Crystal, Symmetry, Case, Method, Remark, Result, observed
Nb₈As₃P₅, "Cmm2, #35", "neutral As on the P site (site 2 of 3), 32-atom cell, from the pure elements", r2SCAN meta-GGA, -, formation energy 0.6 eV, -
TaNb5Ga2N2, Amm2, -, HSE06 hybrid DFT, -, density of states within about 0.4 eV of the Fermi level 0.361 states/eV per atom; energy of mixing from Ta3GaN and Nb3GaN in the Cmcm structure -2.915 meV/atom, -
Ag₄CuZn₅, "P4/mmm, #123", "(101) slab, 11.5 Å film", vdW-DF-C09, -, density of states within about 0.2 eV of the Fermi level 0.259 states/eV per atom, -
KNbO3, Fd-3m, "Rb substituting for K, 1 in 8", evGW0@PBEsol, -, calculated widest gap near the Fermi level 4.002 eV; calculated gap between filled and empty levels 4.002 eV, -
MgCu2SiS4, Pmn21, "Mo substituting for Mg, 1 in 4", r2SCAN+D3(BJ)-ATM, -, calculated widest gap near the Fermi level 0.645 eV; calculated gap between filled and empty levels 0.645 eV, "undoped MgCu2SiS4 (orthorhombic, Pmn21): band gap = 3.2 eV"
Ni₅GaSe₈, "I4̄m2, #119", "neutral Se vacancy (next to 4 Ni), 28-atom cell", HSE06 hybrid DFT, -, density of states within about 0.4 eV of the Fermi level 0.404 states/eV per atom, -
Ca₂Pd₂Cu, "Immm, #71", -, HSE06 hybrid DFT, -, density of states within about 0.4 eV of the Fermi level 0.279 states/eV per atom, -
Ag₄Cd₂SiGeS₈, "Pm, #6", -, DFT-LDA, -, volume 21 Å³/atom, -
gamma-InSe, "R3m, #160", "substitutional Y impurity at the In site (site 1 of 2), 1 in 14", rVV10, -, substitution energy -1.9 eV, -
melilite-type Ba₂CuGe₂O₇, -, -, r2SCAN meta-GGA, -, lattice constant a 8.514 Å; lattice constant c 5.419 Å, "a = 8.466, c = 5.445 Å (tetragonal, non-centrosymmetric, X-ray diffraction)"
V₄N₃, "I4/mmm, #139", -, HSE06 hybrid DFT, -, density of states within about 0.4 eV of the Fermi level 0.404 states/eV per atom, -
CaMgSbI, "R3̄m, #166", "2D sheet, 2 layers", PBEsol+D3, -, hole mass (harmonic mean over directions) 0.301 m_e, -
Ti₄Fe₂As₃, "Amm2, #38", "(010) slab, 16.6 Å film", PBEsol+DMFT, -, largest lasting moment of a d shell in the paramagnet 2.279 μB; largest instantaneous moment of a d shell 2.568 μB, -
Sc₃Rh₄Zn, "R3̄m, #166", "(101̄0) slab, 3.8 Å film", HSE06 hybrid DFT, -, work function 3.7 eV, -
VFe₃Mn₂Ge₂N₂, "Fmm2, #42", -, r2SCAN meta-GGA, -, magnetic moment 1.1 μB/atom, -
stannite Ag2CdGeSe4, I-42m, -, HSE06 hybrid DFT, -, calculated band gap 0.9 eV, -
SrZn2GeSi, I4mm, "(100) surface, 4.3 Å film", GGA-PBEsol, -, calculated band gap 0.0 eV, -
CaS₂, "Immm, #71", -, AFQMC, -, cohesive energy 4.088 eV/atom, -
CrCoP, Pnma, -, GGA-PBEsol, -, magnetic moment 0.4 μB/atom, -
Zn₂MnPN₄, "Fmm2, #42", -, GGA-PBEsol, -, largest spin moment on one atom 3.186 μB, -
Nb3MoRu2, P4/mmm, "(110) surface, 6.7 Å film", GGA-PBEsol, -, surface energy 2.6 J/m2, -
Zr₂Ti₃Ni₂, "C2/m, #12", "substitutional Ag impurity at the Ni site, 1 in 8", PET-OMat-S (machine-learned potential), -, substitution energy 1.5 eV, -
Sc2BiO, P4/nmm, "(100) surface, 10.5 Å film", SevenNet-l3i5 (machine-learned potential), -, surface energy 0.7 J/m2, -
TiMnS₄, "C2/m, #12", -, r2SCAN meta-GGA, -, magnetic moment 0.5 μB/atom, -
Al₃AsSb₂, "P6₃mc, #186", "(101̄0) slab, 7.3 Å film", HSEsol, -, calculated smallest direct gap 1.474 eV, -
NbMnFeAl, "F4̄3m, #216", "neutral Al on the Fe site, 32-atom cell", GGA-PBEsol, -, density of states within about 0.4 eV of the Fermi level 0.914 states/eV per atom; spin polarisation near the Fermi level -47.09 %; net spin moment of the cell 6.601 μB; largest spin moment on one atom 0.840 μB, -
Ta₂CN, "P3m1, #156", "(112̄0) slab, 9.7 Å film", r2SCAN meta-GGA, -, density of states within about 0.2 eV of the Fermi level 0.408 states/eV per atom, -
BaMg₂P₂O₈, "P3̄, #147", -, HISS, -, calculated band gap 7.6 eV, -
Zr6IrSn2, P-62m, -, GGA-PBEsol, -, density of states within about 0.4 eV of the Fermi level 0.991 states/eV per atom, -
Cs₂MgI₄, "I4/mmm, #139", "(100) slab, 14.5 Å film", DFT-LDA, doubtful: it includes the strain energy of another functional's geometry, surface energy 0.2 J/m2, -
Sc6As2S, C2/m, "(110) surface, 10.6 Å film", r2SCAN meta-GGA, -, mean distance to the nearest neighbour 2.621 Å; distance between the film's outermost nuclei 9.495 Å; shortest distance between two atoms 2.473 Å, -
AlBN₂, "P3m1, #156", "neutral N vacancy (next to 1 B), 36-atom cell", r2SCAN meta-GGA, -, net spin moment of the cell 1 μB; largest spin moment on one atom 0.289 μB, -